crystal, space group, case, theory, theoretical band-gap energy [eV], experiment
tetragonal NiZnAl2, "P4_2/mnm, tetragonal", -, GGA-PBEsol, 0.0, -
monoclinic ZnGaAlTiN4, "Pc, monoclinic", -, DD-RSH-CAM with spin-orbit coupling, 4.9, -
NbMo2BC, Cmcm, -, r²SCAN, 0.0, -
Mg4HgAl2Te8, I-4m2, -, r²SCAN+rVV10, 1.3, -
hexagonal Y3CuGeS7, "P6_3, hexagonal", -, r²SCAN, 2.1, "band gap = 2.12 eV (hexagonal, approximate)"
monoclinic Na3CuTa4O12, "Pm, monoclinic", -, r²SCAN, 1.0, -
orthorhombic Tl3Sr2YO8, "Pmc2_1, orthorhombic", -, HSE, 1.9, -
orthorhombic Li4Zn3Si2O8(O2), "C222_1, orthorhombic", -, r²SCAN, 2.4, -
hexagonal Ti5CuSn3, "P6_3/mcm, hexagonal", -, r²SCAN+rVV10, 0.0, -
cubic CuBC4N4, "P-43m, cubic", -, HSE, 4.8, -
monoclinic Ca2HfGeO6, "P2_1/c, monoclinic", -, HSE, 6.3, -
tetragonal Ta5CoSi2, "I4/mcm, tetragonal", -, r²SCAN, 0.0, -
monoclinic SrAlGeN3, "P2_1, monoclinic", -, HSE, 4.2, -
perovskite CaSnO3, -, -, G0W0 with spin-orbit coupling, 4.8, "band gap = 4.4 eV (powder, diffuse reflectance)"
AlWO4, C2/m, -, HSE, 2.3, -
cubic SiO2, "Pn-3m, cubic", -, DD-r²SCANH, 8.9, "SiO2 (amorphous, fused silica): band gap = 8.7 eV"
In3Zr4SnTe4, Pmmm, -, r²SCAN, 0.0, -
orthorhombic Ca2PbO4, "Pbam, orthorhombic", -, DD-r²SCANH with spin-orbit coupling, 3.6, "band gap = 2.94 eV (orthorhombic, powder)"
cubic TaRu2Zn, "Fm-3m, cubic", -, r²SCAN, 0.0, -
rhombohedral CaHfO3, "R-3, rhombohedral", -, DD-RSH-CAM with spin-orbit coupling, 8.1, -
Zr12O13, Amm2, -, r²SCAN, 0.0, -
tetragonal Ni3Pd, "I4/mmm, tetragonal", -, r²SCAN, 0.0, -
cubic FeAl, "Pm-3m, cubic", NSP calculation, r²SCAN, 0.0, "FeAl (Pm-3m): band gap = 0 eV (metallic, no gap)"
trigonal ZnMnO2, "P3m1, trigonal", -, HSE, 1.7, -